Calculated properties

Compound; Symmetry; Theory; Atomic volume [Å³/atom]; experiment
apatite-type As3Ba5ClO12; -; r²SCAN; 17.9; volume 17.79 Å³/atom (298 K, diffraction)
orthorhombic Bi2Cl2O3Zn; Pnma, No. 62; r2SCAN+D4; 19.4; -
cubic LuRu; Pm-3m, No. 221; r²SCAN; 18.3; volume 18.45 Å³/atom (diffraction)
orthorhombic F3NbS; Imm2, No. 44; r2SCAN+D4; 20.3; -
tetragonal Ba2HfS4; I4/mmm, No. 139; HSE06; 27.5; -
tetragonal Ir2Th; I-42d, No. 122; r²SCAN; 18.9; Ir2Th (Fd-3m): volume 18.60 Å³/atom (diffraction)
orthorhombic PtRb2Se2; Immm, No. 71; r2SCAN+rVV10; 28.7; -
cubic AlBr6Cs2Li; Fm-3m, No. 225; r²SCAN; 30.6; -
cubic F6NaP; Fm-3m, No. 225; r2SCAN+rVV10; 14.3; volume 13.79 Å³/atom (diffraction)
hexagonal SbYZn; P63/mmc, No. 194; r²SCAN; 22.9; -
tetragonal AlCoFeTi; P4/nmm, No. 129; PBEsol; 11.8; -
rhombohedral Ca5Ga5H2Si3; R3m, No. 160; r²SCAN; 20.4; -